Simulation summary

At the hybrid DFT (HSE06) level, the (11-20) surface of Mo2Ru4CuAl (space group R-3m) (4.3 Å film) shows a theoretical bandgap of 0.00 eV.
At the hybrid DFT (HSE06) level, a (100)-oriented LaIr₂GaGe surface (space group P4/nmm) (8.4 Å film) shows a theoretical bandgap of 0.00 eV.
Experiment gives bulk NbTe2 (C2/m) a band gap of 0 eV (a metal, no gap). At the r2SCAN+rVV10 level, a sheet of 2H-NbTe2 (space group P63/mmc) (1 layer) shows a theoretical bandgap of 0.00 eV.
According to r2SCAN+SOC, ScZrN₂ (space group R-3m) has a theoretical bandgap of 0.00 eV.
According to sX-LDA, a (010)-oriented RuPSe surface (space group P2₁/c) (5.9 Å film) has a theoretical bandgap of 0.37 eV.
At the GLLB-SC level, CaMgPH (space group P4/nmm) shows a theoretical bandgap of 2.66 eV.
At the DFT (LDA) level, Cu₂MoTe₄ (space group P-42m) shows a theoretical bandgap of 0.19 eV.
According to hybrid DFT (HSE06), a (001)-oriented YAl₃O₆ surface (space group C2/c) (10.2 Å film) has a theoretical bandgap of 5.30 eV.
According to DFT (r2SCAN), Mn₄Co₃Ni (space group P4/mmm) has a theoretical bandgap of 0.00 eV.
At the hybrid DFT (HSE06) level, Co₄Rh₂Ni₅ (space group P1) shows a theoretical bandgap of 0.00 eV.
At the HSEsol level, the (100) surface of PtCu3Zn (space group C2/m) (8.2 Å film) shows a theoretical bandgap of 0.00 eV.
At the DFT-PBEsol level, a (010)-oriented MgHg₂SeTe₂ surface (space group Cm) (9.0 Å film) shows a theoretical bandgap of 1.17 eV.